First-principles data

- AgAl4Si in I41/amd: hybrid DFT (HSE06) theoretical band-gap energy 0.00 eV
- rhombohedral C$_2$CaO$_6$Sr in R$\bar{3}$: DD-PBE0 theoretical band-gap energy 8.87 eV
- orthorhombic F$_4$FeLi in Cmmm, uniaxial [100] strain of -0.8%: DFT-PBEsol theoretical band-gap energy 0.78 eV
- monoclinic GaInN$_4$Sc$_2$ in P2/m, under biaxial strain of +1.6% in the (001) plane: hybrid DFT (HSE06) theoretical band-gap energy 2.63 eV
- tetragonal GaN$_3$Sc$_2$ in I4/mmm, at 6 GPa: M11 theoretical band-gap energy 6.90 eV
- rhombohedral Ba$_2$GeLi$_3$ in R$\bar{3}$m: SCAN+rVV10 (remark: doubtful: it relaxed to a cell whose proportions differ from the given one's by over 8%) theoretical band-gap energy 0.00 eV
- Ba2AuAs in Fm-3m: DFT (LDA) theoretical band-gap energy 0.44 eV
- trigonal Be$_6$O$_5$Te in P31m: hybrid DFT (HSE06) theoretical band-gap energy 4.26 eV
- Cd3PbSn2Se4Te2 in C2: HSE12s theoretical band-gap energy 0.34 eV
- CdGeTeO6 in P312: WC theoretical band-gap energy 1.99 eV
- orthorhombic InLuN$_4$Sc$_2$ in Pmmm: hybrid DFT (HSE06) theoretical band-gap energy 1.67 eV
- triclinic S$_4$TaW in P1: r2SCAN+D3(BJ) theoretical band-gap energy 0.00 eV
- tetragonal Ag$_2$GeMgS$_4$ in P$\bar{4}$2m, same cell size and shape as MgAg$_2$SnS$_4$: mBEEF theoretical band-gap energy 1.10 eV
- Ba2CuAgO3 in Cm: DFT-PBEsol theoretical band-gap energy 1.58 eV
- triclinic AsCsH in P$\bar{1}$: SOGGA11-X theoretical band-gap energy 2.72 eV
- rhombohedral Cs$_3$H$_4$KS$_4$ in R3m: hybrid DFT (HSE06) theoretical band-gap energy 4.10 eV
- hexagonal Cu$_2$Ga$_3$La in P6/mmm, +1.6% biaxial strain parallel to (10$\bar{1}$0), zero out-of-plane strain: HISS theoretical band-gap energy 0.00 eV
- tetragonal As$_3$In$_6$PSb$_2$ in P$\bar{4}$m2: hybrid DFT (HSE06) theoretical band-gap energy 0.23 eV
- monoclinic BiInS$_3$ in P2$_1$/m: DFT (LDA) theoretical band-gap energy 1.14 eV; vs experiment: BiInS3 (Pnma): band gap 1.3 eV (film, 500 nm, optical absorption)
- tetragonal ordered Mg$_{0.5}$Cd$_{0.5}$S in I4$_1$/amd: BEEF-vdW theoretical band-gap energy 0.96 eV
- rhombohedral FeKLa$_2$O$_6$ in R$\bar{3}$: hybrid DFT (HSE06) theoretical band-gap energy 2.63 eV
- Sc3Ga2N5 in R-3m, on the lattice of Sc3In2N5: DFT-PBEsol theoretical band-gap energy 0.96 eV
- cubic Ba$_2$O$_6$PtZr in Fm$\bar{3}$m: M05 theoretical band-gap energy 4.71 eV
- SrInClBr2 in P21/m, +2.4% biaxial strain in the (001) plane: hybrid DFT (HSE06) theoretical band-gap energy 3.77 eV